DFT results

Task: estimate the r2SCAN meta-GGA result for USeS [Pnma].
Answer: mean atomic volume 22.3 Å³ per atom

Task: estimate the r2SCAN meta-GGA result for AgCs2F5 [P4/mmm].
Answer: mean atomic volume 22.7 Å³ per atom

Q: What does r2SCAN meta-GGA give for Sc(OH)F2 [Pmc21]?
A: The magnetization M is 0.00 μ_B/atom.

Task: estimate the GGA-PBE result for Be11Si2B6 [C222].
Answer: formation energy from the elements 0.01 eV/atom

Task: estimate the r2SCAN meta-GGA result for Ba3Ir4Hg4 [I-43m].
Answer: magnetization M 0.00 μ_B/atom

Measurements on PdCl2 (Pnnm) find a volume of 23.33 Å³/atom (diffraction).
Task: estimate the rev-vdW-DF2 result for palladium dichloride [C2/m].
Answer: mean atomic volume 23.5 Å³ per atom

Q: What does r2SCAN+D4 give for natisite-type lithium titanosilicate?
A: The mean atomic volume is 10.0 Å³ per atom.

Task: estimate the GGA-PBE result for Be6Ag2S7 [I-4m2].
Answer: crystallographic density Dx 3.61 g/cm^3, energy above the convex hull of competing phases 85 meV per atom and cohesion energy 4.04 eV/atom

Q: What does HSE06 hybrid DFT give for BaRbI3 [Pnma]?
A: The calculated minimum direct energy gap is 4.97 eV.

Q: What does GGA-PBE give for yttrium oxytungstate [P-42_1m]?
A: The calculated bandgap is 3.19 eV.

Q: What does r2SCAN meta-GGA give for OsLaBa2O6 [R-3]?
A: The calculated bandgap is 0.94 eV.

Q: What does r2SCAN meta-GGA give for In2Ba7Se6F8 [C2/m]?
A: The crystallographic density Dx is 5.41 g/cm^3, the energy above the convex hull of competing phases is -1 meV per atom and the cohesion energy is 4.78 eV/atom.

Q: What does r2SCAN meta-GGA give for CuAg2F4 [C2/m]?
A: The mean atomic volume is 12.9 Å³ per atom.

Q: What does r2SCAN+rVV10 give for BaVP2O8 [C2/m]?
A: The formation energy from the elements is -2.81 eV/atom.

In the lab, Li2O2 (P63/mmc) shows an optical gap of 3.0 eV (powder, 295 K, UV/Vis diffuse reflectance).
Task: estimate the HSE06 hybrid DFT result for hexagonal dilithium peroxide [P6_3/mmc].
Answer: calculated minimum direct energy gap 4.44 eV

Task: estimate the r2SCAN meta-GGA result for Lu2Zr2N [P-3m1].
Answer: formation energy from the elements -0.74 eV/atom

Q: What does TASK give for AgBO2 [P21/c]?
A: The calculated bandgap is 2.73 eV.

Task: estimate the r2SCAN meta-GGA result for CoPrGe [P4/nmm] (remark: 4f moments left out).
Answer: largest site-resolved magnetic moment 1.52 μB, μ0M 0.00 T and magnitude of the spin polarization at the Fermi level 0.0 %

Q: What does r2SCAN+rVV10 give for Ni4Fe3V [Fmmm]?
A: The largest site-resolved magnetic moment is 2.89 μB, the μ0M is 1.17 T and the magnitude of the spin polarization at the Fermi level is 24 %.

As measured, Li2CdSiS4 (Pmn21) has a band gap of 3.76 eV.
Q: What does DD-r2SCANH with spin-orbit coupling give for Li2CdSiS4 [Pmn21]?
A: The calculated bandgap is 4.77 eV.

Task: estimate the r2SCAN+D4 result for boron iodide [P6_3/m].
Answer: E_latt 56.0 kJ/mol

Task: estimate the r2SCAN+rVV10 result for ScGdSb [P4/nmm].
Answer: mean atomic volume 25.9 Å³ per atom

Task: estimate the the RPA on the volume (on PBEsol's orbitals) result for Mg3PoSe2 [Cc].
Answer: volume in the random-phase approximation 28.88 Å³ per atom

Q: What does a study of an altermagnet's splitting in HSE06 (with r2SCAN+U's k-mesh correction) give for MnFeF5 [C2221]?
A: The average altermagnetic splitting ⟨ΔE⟩ from HSE06 is 0.082 eV.

Task: estimate the r2SCAN+D4 result for diarsenic trisulfide [C2].
Answer: magnetization M 0.00 μ_B/atom

Task: estimate the GGA-PBE result for MnMgGe [P4/nmm].
Answer: formation energy from the elements 0.00 eV/atom

Task: estimate the GGA-PBEsol result for MgGeTeO6 [P312].
Answer: crystallographic density Dx 5.42 g/cm^3

Task: estimate the r2SCAN+rVV10, harmonic result for thorium nitride iodide [P4/nmm].
Answer: lowest optical phonon frequency ω_opt(Γ) in r2SCAN (< 0 if imaginary) 63 cm⁻¹, r2SCAN maximum zone-center phonon frequency without the nonanalytic correction 571 cm⁻¹, softest cell-doubling zone-boundary phonon in r2SCAN (imaginary frequencies given as negative) 17 cm⁻¹, most negative vibrational frequency with the r2SCAN meta-GGA (0 if all frequencies are real) 0 cm⁻¹, highest lattice vibrational frequency from the r2SCAN meta-GGA 662 cm⁻¹ and r²SCAN mean phonon frequency 225 cm⁻¹

Q: What does r2SCAN+U give for CuMn(CO3)2 [P-1]?
A: The magnetization M is 0.40 μ_B/atom.

Q: What does r2SCAN+U give for MnMgNa2O4 [P2/m]?
A: The crystallographic density Dx is 3.89 g/cm^3 and the energy above the convex hull of competing phases is 0 meV per atom.

Q: What does r2SCAN+U give for Mo2FeMgO8 [C2/m]?
A: The crystallographic density Dx is 4.34 g/cm^3 and the energy above the convex hull of competing phases is 15 meV per atom.

Q: What does r2SCAN meta-GGA give for OsP3 [P-1]?
A: The crystallographic density Dx is 7.63 g/cm^3, the energy above the convex hull of competing phases is -19 meV per atom and the cohesion energy is 5.11 eV/atom.